Computed values

With r2SCAN+rVV10, we obtain for NaMgN (P4/nmm) a density of 2.53 g cm⁻³, an energy relative to competing phases of 88 meV/atom and an E_coh of 3.06 eV atom⁻¹.
With DFT (r2SCAN), we obtain for hexagonal Sr2Cu2Br (P-6m2, hexagonal) a magnetic moment of 0.0 Bohr magnetons per atom.
With r2SCAN+rVV10, we obtain for monoclinic NaLi2Al3F12 (C2/c, monoclinic) a density of 2.36 g cm⁻³, an energy relative to competing phases of 52 meV/atom and an E_coh of 5.08 eV atom⁻¹.
With r2SCAN+D4, we obtain for tetragonal LiYCl4 (I41/a, tetragonal) a magnetic moment of 0.0 Bohr magnetons per atom.
With hybrid DFT (HSE06), we obtain for orthorhombic BaThS3 (Cmcm, orthorhombic) an E_f of -2.3 eV atom⁻¹.
In the lab, TeO2 (P41212) shows a cohesive energy of 3.57 eV per atom (heats of formation). In the lab, TeO2 (paratellurite, P41212) shows a density of 6 g/cm³ (293 K). With r2SCAN+rVV10, we obtain for monoclinic TeO2 (P21, monoclinic) (nonmagnetic calculation) a density of 5.80 g cm⁻³ and an E_coh of 3.83 eV atom⁻¹.
With hybrid DFT (HSE06), we obtain for trigonal Nb3TeBr7 (P3m1, trigonal) a computed E_g of 1.5 eV.
Calculations on cubic perovskite CsSnCl3 with r2SCAN with spin-orbit coupling yield a r2SCAN VBM valley splitting of 0.000 meV.
Measurements on K2PtBr6 (Fm-3m) find a volume of 30.80 Å³/atom (diffraction). With r2SCAN+rVV10, we obtain for K2PtBr6 (I4/m) a mean atomic volume of 29 A^3/atom.
Calculations on LiBH4 (P42/nmc) with DFT (r2SCAN) yield a computed E_g of 6.3 eV.
Calculations on hexagonal LaAuCd (P-62m, hexagonal) with DFT (r2SCAN) yield a density of 9.83 g cm⁻³, an energy relative to competing phases of -29 meV/atom and a density of states at the Fermi level of 0.81 per eV per atom.
With r2SCAN+rVV10, we obtain for orthorhombic Cs2ZnCl4 (Pnma, orthorhombic) a magnetic moment of 0.0 Bohr magnetons per atom.